Simulation summary

Task: estimate the r²SCAN result for the (10-10) surface of wurtzite ZnO (P63mc) (8.4 Å film).
Answer: IP 5.88 eV
In the lab, the (10-10) surface of ZnO (P63mc) shows an ionisation energy of 7.82 eV ((10-10) face).

Q: What does optB86b-vdW give for a (11-20)-oriented surface of CoCu (P-6m2) (8.6 Å thick layer)?
A: The net spin moment is 0.77 μB/atom.

Task: estimate the GGA-PBEsol result for sulfur at the nitrogen position (S_N) (next to 1 Si) in ZnSiN₂ (P3m1) (1 of 18 replaced).
Answer: a-axis lattice constant 3.074 Å, c-axis length 5.249 Å, avg. dopant–NN distance 2.082 Å and atomic volume change ΔΩ/Ω0 3.070 %

Task: estimate the GGA-PBE result for a (11-20)-oriented surface of Al₂NP (P3m1) (7.0 Å thick layer).
Answer: electron affinity 3.79 eV

Q: What does r²SCAN give for the (11-20) surface of ZnInAlO4 (R3m) (6.6 Å film)?
A: The electron affinity is 4.08 eV.

Task: estimate the WC result for S substituting for N (site 5 of 6) in GaAl2N3 (P3m1) (1 in 24) (remark: doubtful: it includes the strain energy of another functional's geometry).
Answer: substitution energy 3.55 eV

Q: What does GGA-PBEsol give for a (11-20)-oriented surface of CoPdNi (P3m1) (6.5 Å thick layer)?
A: The mean NN distance is 2.394 Å, the film thickness measured between the outermost atomic centers is 5.403 Å and the minimum distance between any two atoms is 2.312 Å.

Task: estimate the WC result for the (111) surface of NiSi2 (Fm-3m) (9.4 Å film).
Answer: electronic density of states near the Fermi level (within about 0.2 eV) 0.362 states/eV per atom

Task: estimate the GGA-PBEsol result for a (010)-oriented surface of HfSiO₄ (Cmmm) (13.0 Å thick layer).
Answer: theoretical bandgap energy 1.54 eV
When bulk HfSiO4 (amorphous) is measured, the band gap is 6.0 eV.

Task: estimate the r²SCAN result for a (100)-oriented surface of matlockite-type SrFBr (6.3 Å thick layer).
Answer: IP 5.67 eV

Task: estimate the GGA-PBE result for a (001)-oriented surface of rock-salt LuBi (12.4 Å thick layer).
Answer: mean NN distance 3.071 Å, film thickness measured between the outermost atomic centers 9.741 Å and minimum distance between any two atoms 3.014 Å

Task: estimate the GGA-PBE result for a (11-20)-oriented surface of Ge₂SbAuTe₅ (P3m1) (4.3 Å thick layer).
Answer: electron affinity 3.96 eV

Task: estimate the SevenNet-l3i5+D3(BJ) (machine-learned potential) result for VOF (Pmmn).
Answer: cell volume per atom 11.6 A^3/atom

Task: estimate the GGA-PBEsol result for In₄BrClI₂ (Cm) (remark: doubtful).
Answer: hole effective mass (harmonic mean over directions) 0.261 m₀

Task: estimate the HSE06@PBE result for a sheet of BiSbSeTe2 (C2/m) (1 layer).
Answer: IP 5.38 eV

Q: What does GGA-PBE give for Pd₃NiGe₂Si₂ (Pm)?
A: The electronic density of states near the Fermi level (within about 0.4 eV) is 0.281 states/eV per atom.